formula & symmetry & case & method & remark & result & lab value \\
\hline
lanthanum iridium germanide (La2IrGe3) & P6/mmm, No. 191 & Pd on the Ir site (Pd_Ir), 1 out of 4 & r²SCAN & - & density of states within about 0.4 eV of the Fermi energy 0.403 states/eV per atom & - \\
yttrium carbide (Y4C5) & Pbam, No. 55 & La on the Y site (La_Y) (5-fold site), 1 out of 16 & r²SCAN & - & ΔE_sub 0.5 eV & - \\
intermetallic NiAl6(11-20) surface & R-3, No. 148 & 11.0 Å slab & HSE06 & doubtful: it includes the strain energy of another functional's geometry & surface energy γ 1.0 J/m² & - \\
intermetallic MnRuCoGa & F-43m, No. 216 & - & HSE06 & doubtful: it includes the strain energy of another functional's geometry & ΔHf -0.2 eV atom⁻¹ & - \\
ErTiGe & P4/nmm & - & r²SCAN & - & V/N 21 Å³ per atom & volume 20.22 Å³/atom (diffraction) \\
Fe3PtNi12 & Pmmm & neutral Ni-on-Fe antisite (site 1 of 2), 32-atom cell & PBEsol & - & mean radial displacement of the defect's first coordination shell (positive outward) 0.000 Å; displacement d_max of the most displaced host atom 0.019 Å & - \\
MgGeAsP & I212121, No. 24 & - & PBEsol & - & vt (polycrystal) 2.753 km s⁻¹; elastic Debye temperature θD 321.0 K & - \\
Sr2Cu4GeP3 & P-4m2, No. 115 & neutral native Ge interstitial (Ge_i), supercell of 40 atoms & PBEsol & - & density of states within about 0.4 eV of the Fermi energy 0.285 states/eV per atom & - \\
LiYB4H16 & P-42m, No. 111 & neutral H vacancy (V_H) (site 1 of 3), supercell of 44 atoms & DSH & - & calculated energy separation between the highest filled and lowest empty states 4.351 eV; total spin moment per cell 1 Bohr magnetons; largest local spin magnetic moment μ_spin 0.309 Bohr magnetons & - \\
Rb2CdCl2Br2(100) surface & I4/mmm, No. 139 & 10.4 Å slab & LDA & - & electron affinity χ 3.7 eV & - \\
C54 TiSi2 & - & - & AM05 & doubtful: it includes the strain energy of another functional's geometry & ΔHf -0.7 eV atom⁻¹ & formation enthalpy -171 kJ/mol (solute-solvent drop calorimetry) \\
D03-ordered Fe3Al & - & Ti on the Al site (Ti_Al), 1 out of 8 & SevenNet-0 (machine-learned potential) & - & ΔE_sub 0.4 eV & - \\
intermetallic TaRuAu(110) surface & I4mm, No. 107 & 11.7 Å slab & PBEsol & - & surface energy γ 2.1 J/m² & - \\
intermetallic Ta3In(110) surface & P4/mmm, No. 123 & 12.1 Å slab & r²SCAN & - & workfunction 4.8 eV & - \\
SnGeHf2Br12 & C2/m, No. 12 & - & r²SCAN+rVV10 & - & ΔHf -1.5 eV atom⁻¹ & - \\
ZrGe5N8 & I-4, No. 82 & - & PBEsol & - & V/N 12 Å³ per atom & - \\
IrNiGe2Si2 & R-3m, No. 166 & neutral Si on the Ir site (Si_Ir), supercell of 24 atoms & LDA & - & density of states within about 0.4 eV of the Fermi energy 0.338 states/eV per atom & - \\
TaMo3Si2Ge6 & Pm, No. 6 & neutral Ta on the Mo site (Ta_Mo) (next to 5 Ge and 4 Si), supercell of 24 atoms & r²SCAN & - & mean radial displacement of the defect's first coordination shell (positive outward) 0.023 Å; displacement d_max of the most displaced host atom 0.037 Å & - \\
Ag5F6 & C2/m & (010) surface, 14.6 Å film & HISS & - & calculated electronic band gap 0.0 eV & - \\
BaSr2FeO5 & Immm & (010) surface, 11.7 Å film & r²SCAN & - & workfunction 3.8 eV & - \\
LaY5As3P3 & Cm & - & PET-MAD-S 1.6 (machine-learned potential) & - & vt (polycrystal) 3.293 km s⁻¹; elastic Debye temperature θD 372.7 K & - \\
intermetallic Zr2FePt9 & P4/mmm, No. 123 & neutral Pt vacancy (V_Pt) (site 3 of 4), supercell of 24 atoms & r²SCAN & not the ground state & density of states within about 0.4 eV of the Fermi energy 0.485 states/eV per atom; spin polarization near the Fermi level -24.22 %; total spin moment per cell 10.27 Bohr magnetons; largest local spin magnetic moment μ_spin 3.689 Bohr magnetons & - \\
NaPb4B3N6 & Im-3m & - & HSE06 & - & K0 81 GPa & - \\
barium palladium copper phosphide (Ba2PdCuP2) & P-6m2, No. 187 & neutral Pd vacancy (V_Pd), 24-atom supercell, referenced to the pure elements & r²SCAN & - & formation enthalpy 1.2 eV & - \\
MoNi4 & I4/m & (101) surface, 6.0 Å film & HISS+SOC & - & calculated electronic band gap 0.0 eV & bulk MoNi4 (I4/m): band gap 0 eV (metallic, no gap) \\
Y2PdPtAs2 & Pmc21 & - & PBEsol & - & ΔHf -1.2 eV atom⁻¹ & - \\
intermetallic LaIn2Sn & P4/mmm, No. 123 & - & r²SCAN & - & a-axis length 4.703 Å; c-axis lattice parameter 4.940 Å & - \\
Cd4HgSeTe4 & P1, No. 1 & Zn on the Cd site (Zn_Cd) (site 4 of 4), 1 out of 12 & r²SCAN & - & a-axis length 4.561 Å; cell parameter along the b axis 6.434 Å; c-axis lattice parameter 12.06 Å; average distance from the impurity site to the 4 nearest atoms 2.661 Å; ΔV_atom/V_atom -1.380 % & - \\
Hf2ZrTiSe8 & P2/m & - & HISS+SOC & - & calculated minimum direct band gap 1.002 eV & - \\
SbP3 & R3, No. 146 & - & PET-OMat-S (machine-learned potential) & - & K0 26 GPa & - \\
Fe9Ge & C2/m & - & PBEsol & - & vL (polycrystal) 5.979 km s⁻¹; vt (polycrystal) 3.246 km s⁻¹; elastic Debye temperature θD 483.6 K & - \\
ScHfN2 & R-3m & (11-20) surface, 6.3 Å film & PBEsol & - & surface energy γ 3.1 J/m² & - \\